Calculations on a sheet of NbS2Se2W with PBEsol yield a cell length a of 3.295 Å, a cell length b of 5.717 Å, a mean nearest-neighbour distance of 2.451 Å and a thickness t measured between outermost atomic centres of 3.241 Å.
With PBE, we obtain for NbO6Pb2Sc (Amm2) a cell length a of 8.107 Å, a cell length b of 5.888 Å, a c-axis lattice parameter of 6.024 Å, a density of 7.487 g cm⁻³ and a mean nearest-neighbour distance of 2.042 Å.
Calculations on Al2LuO6Y (P-3m1) with PBE yield a cell length a of 3.440 Å, a c-axis lattice parameter of 11.52 Å, a density of 5.820 g cm⁻³, a mean nearest-neighbour distance of 1.944 Å, a smallest first-neighbour distance of yttrium of 2.255 Å and a maximum distance from Y to its first-shell neighbors of 2.255 Å.
Calculations on Co2Si2Zr (I4/mmm) with PBEsol yield a cell length a of 3.703 Å, a c-axis lattice parameter of 9.585 Å, a density of 6.703 g cm⁻³ and a mean nearest-neighbour distance of 2.350 Å.
In experiments on unstrained O3Re (P6322), a = 4.848, c = 4.48 Å. In experiments on unstrained O3Re (Pm-3m), the density is 7.43 g/cm³. Calculations on O3Re (P6322) ((0001)-plane biaxial strain: +1.5%) with PBEsol yield a cell length a of 4.920 Å, a c-axis lattice parameter of 4.398 Å, a density of 8.436 g cm⁻³, a mean nearest-neighbour distance of 1.894 Å, a smallest first-neighbour distance of rhenium of 1.894 Å and a maximum distance from Re to its first-shell neighbors of 1.894 Å.
Calculations on In4Sb2AsP (P-42m) with PBE yield a cell length a of 6.347 Å, a c-axis lattice parameter of 6.374 Å, a density of 5.231 g cm⁻³ and a mean nearest-neighbour distance of 2.698 Å.
With PBE, we obtain for BaSrRu2O6 (P4/mmm) (-1.5% biaxial strain in the (001) plane) a cell length a of 3.950 Å, a c-axis lattice parameter of 8.086 Å, a density of 6.883 g cm⁻³, a mean nearest-neighbour distance of 2.146 Å, a smallest first-neighbour distance of oxygen of 1.976 Å and a maximum distance from O to its first-shell neighbors of 2.047 Å.
With rev-vdW-DF2, we obtain for PtSe8SnV2 (P3m1) ((0001)-plane biaxial strain: +2%) a cell length a of 3.720 Å, a c-axis lattice parameter of 22.48 Å, a density of 6.454 g cm⁻³, a mean nearest-neighbour distance of 2.588 Å, a smallest first-neighbour distance of selenium of 2.522 Å and a maximum distance from Se to its first-shell neighbors of 2.713 Å.
With PBE, we obtain for BeZn2 (Amm2) a cell length a of 4.043 Å, a cell length b of 2.667 Å, a c-axis lattice parameter of 14.08 Å, a density of 6.117 g cm⁻³ and a mean nearest-neighbour distance of 2.522 Å.
With PBEsol, we obtain for Cu5PtSn6 (C2/m) ((001)-plane biaxial strain: +3%) a cell length a of 12.80 Å, a cell length b of 4.243 Å, a c-axis lattice parameter of 8.500 Å, a density of 8.817 g cm⁻³, a mean nearest-neighbour distance of 2.600 Å and a smallest first-neighbour distance of tin of 2.632 Å.
In the lab, BFe (Pnma) shows a = 5.51, b = 2.95, c = 4.06 Å (powder, room-temperature XRD, on the paper's own axes) and a density of 6.75 g/cm³. Calculations on β-BFe (FM state) with PBEsol yield a cell length a of 5.354 Å, a cell length b of 2.940 Å, a c-axis lattice parameter of 3.969 Å, a density of 7.086 g cm⁻³ and a mean nearest-neighbour distance of 1.958 Å.
Calculations on NbO8Si2Y (I-4) with PBEsol yield a cell length a of 4.734 Å, a c-axis lattice parameter of 10.60 Å, a density of 5.117 g cm⁻³, a mean nearest-neighbour distance of 1.740 Å, a smallest first-neighbour distance of silicon of 1.657 Å and a maximum distance from Si to its first-shell neighbors of 1.666 Å.
Calculations on Cu2InO4Sc (P2/m) ([100] axis strained uniaxially by -4.5%) with PBEsol yield a cell length a of 5.409 Å, a cell length b of 3.299 Å, a c-axis lattice parameter of 6.035 Å, a density of 5.646 g cm⁻³, a mean nearest-neighbour distance of 1.899 Å and a smallest first-neighbour distance of oxygen of 1.818 Å.
Measurements on unstrained Mn2Ti (MgZn2 type, P63/mmc) find a = 4.831, c = 7.939 Å (X-ray diffraction). With PBEsol, we obtain for Mn2Ti (P63/mmc) ([1-100] axis strained uniaxially by +1.5%) a cell length a of 4.718 Å, a c-axis lattice parameter of 7.690 Å, a density of 7.153 g cm⁻³, a mean nearest-neighbour distance of 2.433 Å, a smallest first-neighbour distance of titanium of 2.729 Å and a maximum distance from Ti to its first-shell neighbors of 2.891 Å.
Measurements on unstrained SZn (8H, P63mc) find a = 3.82, c = 24.96 Å. Measurements on unstrained SZn (phase not stated) find a density of 4.06 g/cm³ (298 K). Calculations on 8H-SZn ((0001)-plane biaxial strain: -2%) with PBE yield a cell length a of 3.769 Å, a c-axis lattice parameter of 25.45 Å, a density of 4.134 g cm⁻³, a mean nearest-neighbour distance of 2.330 Å, a smallest first-neighbour distance of zinc of 2.330 Å and a maximum distance from Zn to its first-shell neighbors of 2.351 Å.
Experiment gives B2Cr (P6/mmm) at ambient pressure a density of 5.2 g/cm³. With PBEsol, we obtain for B2Cr (P63/mmc) (at 8 GPa) a cell length a of 2.869 Å, a c-axis lattice parameter of 12.59 Å, a density of 5.450 g cm⁻³, a mean nearest-neighbour distance of 1.836 Å and an average nearest-neighbor distance at the 10-coordinate Cr site of 2.163 Å.
Calculations on GeSi3TaTi (C2) ((100)-plane biaxial strain: -3.6%) with PBE yield a cell length a of 4.880 Å, a cell length b of 8.129 Å, a c-axis lattice parameter of 4.794 Å, a density of 7.593 g cm⁻³, a mean nearest-neighbour distance of 2.515 Å and a smallest first-neighbour distance of silicon of 2.479 Å.
Measurements on unstrained NW (hexagonal, P-6m2) find a density of 15940 kg/m³. Calculations on NW (P63mc) ([0001] axis strained uniaxially by +1%) with PBEsol yield a cell length a of 5.656 Å, a c-axis lattice parameter of 5.797 Å, a density of 16.37 g cm⁻³, a mean nearest-neighbour distance of 2.158 Å, a smallest first-neighbour distance of tungsten of 2.152 Å and a maximum distance from W to its first-shell neighbors of 2.220 Å.
Calculations on Ga3InSe3Te (P3m1) ((0001)-plane biaxial strain: +1%) with PBE+D3(BJ) yield a cell length a of 3.945 Å, a c-axis lattice parameter of 16.20 Å, a density of 5.237 g cm⁻³, a mean nearest-neighbour distance of 2.555 Å, a smallest first-neighbour distance of selenium of 2.529 Å and a maximum distance from Se to its first-shell neighbors of 2.534 Å.
Calculations on Ag2F5Li3 (Immm) ((001)-plane biaxial strain: +0.8%) with PBEsol yield a cell length a of 2.896 Å, a cell length b of 4.433 Å, a c-axis lattice parameter of 16.45 Å, a density of 5.213 g cm⁻³, a mean nearest-neighbour distance of 2.049 Å and a smallest first-neighbour distance of silver of 2.321 Å.
Experiment gives unstrained BLuO3 (calcite, R-3c) a = 4.91, c = 16.21 Å (298 K). Experiment gives unstrained BLuO3 (phase not stated) a density of 6.9 g/cm³. With r²SCAN, we obtain for calcite BLuO3 (R-3c) ((0001)-plane biaxial strain: -1%) a cell length a of 4.878 Å, a c-axis lattice parameter of 16.38 Å, a density of 6.901 g cm⁻³, a mean nearest-neighbour distance of 1.548 Å, a smallest first-neighbour distance of oxygen of 1.377 Å and a maximum distance from O to its first-shell neighbors of 1.377 Å.
With r²SCAN, we obtain for HfO8Ti2Zr (C2/m) ((100)-plane biaxial strain: -1%) a cell length a of 9.549 Å, a cell length b of 6.161 Å, a c-axis lattice parameter of 4.670 Å, a density of 5.965 g cm⁻³, a mean nearest-neighbour distance of 1.985 Å and a smallest first-neighbour distance of hafnium of 2.046 Å.
Calculations on K2Mn4O9 (P42/m) with PBE+U yield a cell length a of 5.803 Å and a c-axis lattice parameter of 14.20 Å.
Calculations on Hf2N5NbZr2 (I4/mmm) ((110)-plane biaxial strain: -1%) with PBE yield a cell length a of 3.192 Å, a c-axis lattice parameter of 22.56 Å, a density of 10.15 g cm⁻³, a mean nearest-neighbour distance of 2.225 Å, a smallest first-neighbour distance of nitrogen of 2.182 Å and a maximum distance from N to its first-shell neighbors of 2.314 Å.
With rev-vdW-DF2, we obtain for AlB2N3 (P3m1) a cell length a of 2.621 Å, a c-axis lattice parameter of 17.66 Å, a density of 2.864 g cm⁻³ and a mean nearest-neighbour distance of 1.623 Å.
With r²SCAN, we obtain for CSiSnTa (Pmm2) (at 5 GPa) a cell length a of 2.944 Å, a cell length b of 3.043 Å, a c-axis lattice parameter of 7.264 Å, a density of 8.668 g cm⁻³, a mean nearest-neighbour distance of 2.117 Å and a smallest first-neighbour distance of tantalum of 2.670 Å.
With PBEsol, we obtain for a sheet of Ge2SSe (uniaxially strained in-plane by +0.5%, normal to a shortest lattice vector) a cell length a of 3.834 Å, a mean nearest-neighbour distance of 2.440 Å, a thickness t measured between outermost atomic centres of 2.485 Å, a smallest first-neighbour distance of sulfur of 2.366 Å, a maximum distance from S to its first-shell neighbors of 2.526 Å and an in-plane transverse strain of -0.218 %.
Experimentally, Li3O4V (Pmn21) has a = 6.326, b = 5.446, c = 4.947 Å (diffraction, on the paper's own axes). With PBE, we obtain for Li3O4V (Pmn21) a cell length a of 6.349 Å, a cell length b of 5.473 Å, a c-axis lattice parameter of 5.002 Å, a density of 2.594 g cm⁻³ and a mean nearest-neighbour distance of 1.821 Å.
Experimentally, CuLaOSe (P4/nmm) has a = 4.066, c = 8.812 Å. Calculations on CuLaOSe (P4/nmm) with PBEsol yield a cell length a of 4.017 Å, a c-axis lattice parameter of 8.642 Å, a density of 7.084 g cm⁻³, a mean nearest-neighbour distance of 2.420 Å, a smallest first-neighbour distance of copper of 2.484 Å and a maximum distance from Cu to its first-shell neighbors of 2.484 Å.
Calculations on Na2O4SnSr (P-6m2) ([0001] axis strained uniaxially by -0.8%) with PBE yield a cell length a of 4.045 Å, a c-axis lattice parameter of 9.296 Å, a density of 3.988 g cm⁻³, a mean nearest-neighbour distance of 2.184 Å, a smallest first-neighbour distance of tin of 1.951 Å and a maximum distance from Sn to its first-shell neighbors of 1.951 Å.
With LDA, we obtain for AlNi2 (P-3m1) ((11-20)-plane biaxial strain: +1%) a cell length a of 3.960 Å, a c-axis lattice parameter of 4.908 Å, a density of 7.255 g cm⁻³, a mean nearest-neighbour distance of 2.379 Å, a smallest first-neighbour distance of nickel of 2.342 Å and a maximum distance from Ni to its first-shell neighbors of 2.949 Å.
With r2SCAN+D3(BJ), we obtain for NbS4W (Cm) ((100)-plane biaxial strain: +2%) a cell length a of 12.15 Å, a cell length b of 3.319 Å, a c-axis lattice parameter of 5.768 Å, a density of 5.859 g cm⁻³, a mean nearest-neighbour distance of 2.429 Å and a smallest first-neighbour distance of sulfur of 2.416 Å.